First-principles data

| compound | space group | case | measured | functional | remark | result |
|---|---|---|---|---|---|---|
| LaNiAl | P2_1/c, #14 | cadmium-on-aluminum substitution, 1 in 8 | - | DFT-PBEsol | - | substitution energy E_sub 0.78 eV |
| NbCo2Cu | Fm-3m, #225 | nickel-on-copper substitution, 1 in 8 | - | vdW-DF-cx | - | electronic DOS in a window of about ±0.4 eV centered on the Fermi energy 0.718 states/eV per atom |
| Nb2CuAl3 | R-3m, #166 | neutral copper on the aluminum site, 24-atom cell, from the pure elements | - | r2SCAN+SOC | doubtful: it includes the strain energy of another functional's geometry | energy of formation 0.90 eV |
| Sr3Zn11 | C2/m, #12 | neutral zinc-site vacancy (site 3 of 4), 28-atom cell, Sr-rich | - | DFT-PBEsol | - | energy of formation 0.49 eV |
| Ti3WAl2C2 | P3m1, #156 | zirconium-on-titanium substitution (site 2 of 3), 1 in 12 | - | DFT-PBEsol | - | substitution energy E_sub 0.44 eV |
| MgCu2Zn4 | R-3m | (0001) surface, 6.2 Å film | - | DFT-r2SCAN | - | γ_surf 1.12 J/m2 |
| ScSnF5 | C2/c | neutral F vacancy (next to 1 Sc and 1 Sn), 28-atom cell | - | DFT (LDA) | - | total spin moment ms of the cell 1 μ_B; largest atomic spin magnetic moment 0.202 μ_B |
| Mg4Sc4Sn4PN11 | P1, #1 | middle pair | - | DFT-PBEsol | doubtful: the reference from which the result counts may be unsound | defect–defect interaction energy (negative if attractive) -0.223 eV |
| V5Se2S2 | C2/m, #12 | (001) facet, 19.3 Å film | - | DFT-r2SCAN | - | γ_surf 0.70 J/m2 |
| CaAg2S2 | P-3m1, #164 | (11-20) facet, 8.3 Å film | - | DFT-HSE06 | - | ⟨dNN⟩ 2.603 Å; film thickness (nucleus to nucleus) 6.389 Å; shortest nearest-neighbor distance 2.547 Å |
| In2Ga4AlAs7 | R3m, #160 | neutral aluminum on the gallium site (site 1 of 4), 56-atom cell, from the pure elements | - | DFT-PBEsol | - | energy of formation -0.24 eV |
| ZrO2 | C2/m | (110) surface, 9.0 Å film | bulk ZrO2 (monoclinic, P21/c): smallest direct gap = 5.3 eV (electron energy loss spectroscopy) | DFT-HSE06 | - | calculated Eg (direct) 6.000 eV |